First-principles data

formula & symmetry & case & method & remark & result & experiment \\
\hline
zirconium trisulfide (ZrS$_{3}$) & P2$_{1}$/m, No. 11 & Fe$_\text{S}$ (site 1 of 3), 8.33% Fe substitution & r2SCAN meta-GGA & - & theoretical widest band gap in the vicinity of the Fermi level 0.796 eV; theoretical HOMO-LUMO gap 0.796 eV & undoped ZrS3 (P21/m): band gap 2.0 eV (roughly, at an unstated temperature) \\
Cs$_{3}$I$_{6}$La & P4$_{2}$/m, No. 84 & Y$_\text{La}$, 1 out of 4 & DFT-LDA & - & theoretical widest band gap in the vicinity of the Fermi level 3.151 eV; theoretical HOMO-LUMO gap 3.151 eV & - \\
delafossite ScCuO2 & R-3m & Ti substituting for Sc, 1 in 13 & AK13 & - & theoretical widest band gap in the vicinity of the Fermi level 1.279 eV; theoretical HOMO-LUMO gap 1.183 eV & undoped ScCuO2 (3-layer polytype, R-3m): optical gap 3.88 eV (powder, UV-vis absorption spectra) \\
Ba4B2N4O & Cmce & Ge substituting for B, 1 in 8 & HSE06 hybrid DFT & - & theoretical widest band gap in the vicinity of the Fermi level 1.713 eV; theoretical HOMO-LUMO gap 1.713 eV; net magnetic moment of the simulation cell (spin only) 1 μB; maximum local spin moment 0.241 μB & - \\
ordered In$_{0.625}$Ga$_{0.375}$N & Pm, No. 6 & S$_\text{N}$ (site 7 of 8), 1 out of 16 & r2SCAN+rVV10 & - & theoretical widest band gap in the vicinity of the Fermi level 0.391 eV; theoretical HOMO-LUMO gap 0.000 eV & - \\
calcium metagermanate perovskite & Pnma, No. 62 & As$_\text{Ge}$, 1 out of 8 & DFT-LDA & - & theoretical widest band gap in the vicinity of the Fermi level 1.696 eV; theoretical HOMO-LUMO gap 0.000 eV & - \\
Cd₄SSeTe₂ & Amm2 & neutral antisite tellurium on the sulfur sublattice (TeS), 32-atom supercell & r2SCAN meta-GGA & - & theoretical widest band gap in the vicinity of the Fermi level 0.995 eV; theoretical HOMO-LUMO gap 0.995 eV & - \\
CdHgSe$_{4}$Zn$_{2}$ & Pm, No. 6 & V$_\text{Se}^{×}$ (next to 1 Cd, 2 Hg and 1 Zn), 32-atom host supercell & HSE06 hybrid DFT & - & theoretical widest band gap in the vicinity of the Fermi level 2.014 eV; theoretical HOMO-LUMO gap 2.014 eV & - \\
O$_{6}$Sc$_{2}$Zn$_{3}$ & R3m, No. 160 & In$_\text{Zn}$ (site 1 of 3), 1 out of 9 & optB88-vdW & - & theoretical widest band gap in the vicinity of the Fermi level 1.786 eV; theoretical HOMO-LUMO gap 0.000 eV & - \\
WMoS3Se & P-3m1 & - & HSE06+D3(BJ) & - & theoretical widest band gap in the vicinity of the Fermi level 0.904 eV; theoretical HOMO-LUMO gap 0.904 eV & - \\
CsBC4N4 & C2/c & Ge substituting for B, 1 in 4 & HSE06 hybrid DFT & - & theoretical widest band gap in the vicinity of the Fermi level 5.179 eV; theoretical HOMO-LUMO gap 1.289 eV; net magnetic moment of the simulation cell (spin only) 1 μB; maximum local spin moment 0.085 μB & - \\
Ba2CdTeO6 & Fm-3m & - & HSE06 hybrid DFT & - & theoretical widest band gap in the vicinity of the Fermi level 2.869 eV; theoretical HOMO-LUMO gap 2.869 eV & Ba2CdTeO6 (I4/m): band gap 3.3 eV (powder, diffuse reflectance) \\
monazite-type bismuth phosphate & - & Si$_\text{P}$, 25% Si substitution & DFT (PBEsol) & doubtful: the moment doesn't fit the electron count, so bands are partly filled on this k-mesh & theoretical widest band gap in the vicinity of the Fermi level 3.790 eV; theoretical HOMO-LUMO gap 0.000 eV & undoped BiPO4 (P21/c): band gap 3.92 eV (powder, diffuse reflectance) \\
Cs$_{3}$PS$_{3}$ & R3m, No. 160 & V$_\text{S}^{×}$, 28-atom host supercell & DD-RSH-CAM & - & theoretical widest band gap in the vicinity of the Fermi level 2.773 eV; theoretical HOMO-LUMO gap 2.773 eV & - \\
Sb$_{2}$Se$_{2}$Te & R3m, No. 160 & Bi$_\text{Sb}$ (next to 6 Se), 1 out of 14 & DFT-LDA & doubtful: the k-points may have missed a band edge, or a crossing of bands & theoretical widest band gap in the vicinity of the Fermi level 0.469 eV; theoretical HOMO-LUMO gap 0.469 eV & - \\
wurtzite-derived N$_{3}$PZn$_{2}$ & - & Se$_\text{P}$, 1 out of 6 & DFT (PBEsol) & doubtful & theoretical widest band gap in the vicinity of the Fermi level 1.256 eV & undoped N3PZn2 (Cmc21): band gap 4.2 eV (powder, N K-edge X-ray emission and absorption spectroscopy) \\
B$_{2}$Ba$_{2}$ClO$_{6}$Y & P2$_{1}$/m, No. 11 & V$_\text{O}^{×}$ (site 2 of 4), 48-atom host supercell & GW (G0W0 from HSE06) & - & theoretical widest band gap in the vicinity of the Fermi level 4.476 eV; theoretical HOMO-LUMO gap 4.476 eV & - \\
HfO$_{6}$Pb$_{2}$Ti & Cm, No. 8 & V$_\text{O}^{×}$ (site 4 of 4), 30-atom host supercell & HSE06 hybrid DFT & doubtful & theoretical widest band gap in the vicinity of the Fermi level 1.636 eV & - \\
Ag2CO3 & P21/m & Mo substituting for Ag, 1 in 12 & HSE06 hybrid DFT & - & theoretical widest band gap in the vicinity of the Fermi level 0.569 eV; theoretical HOMO-LUMO gap 0.569 eV; net magnetic moment of the simulation cell (spin only) 4.999 μB; maximum local spin moment 3.212 μB & undoped Ag2CO3 (monoclinic, P21/m): band gap 2.5 eV \\
calcium stannate (CaSnO$_{3}$) & Pnma, No. 62 & P$_\text{O}$ (next to 2 Ca and 2 Sn), 1 out of 24 & MS1 & - & theoretical widest band gap in the vicinity of the Fermi level 1.450 eV; theoretical HOMO-LUMO gap 1.450 eV & undoped CaSnO3 (Pnma): band gap 4.6 eV (powder, diffuse reflectance) \\
ordered WSe$_{1.5}$Te$_{0.5}$ & Pmm2, No. 25 & Se$_\text{i}^{×}$, 24-atom host supercell & B3PW91 & - & theoretical widest band gap in the vicinity of the Fermi level 1.525 eV; theoretical HOMO-LUMO gap 1.525 eV & - \\
BeNa$_{2}$S$_{2}$ & C2/c, No. 15 & P$_\text{S}$, 1 out of 12 & HSEsol & - & theoretical widest band gap in the vicinity of the Fermi level 2.404 eV; theoretical HOMO-LUMO gap 1.472 eV; net magnetic moment of the simulation cell (spin only) 1 μB; maximum local spin moment 0.326 μB & - \\
dicalcium aluminate (Ca$_{2}$Al$_{2}$O$_{5}$) & Ima2, No. 46 & Ti$_\text{Al}$ (4-fold site), 1 out of 8 & HSEsol & - & theoretical widest band gap in the vicinity of the Fermi level 2.560 eV; theoretical HOMO-LUMO gap 2.465 eV; net magnetic moment of the simulation cell (spin only) 1 μB; maximum local spin moment 0.657 μB & - \\
FeLa$_{2}$LiO$_{6}$ & R$\bar{3}$, No. 148 & Al$_\text{O}$, 1 out of 24 & r2SCAN meta-GGA & not the ground state & theoretical widest band gap in the vicinity of the Fermi level 0.586 eV; theoretical HOMO-LUMO gap 0.586 eV & - \\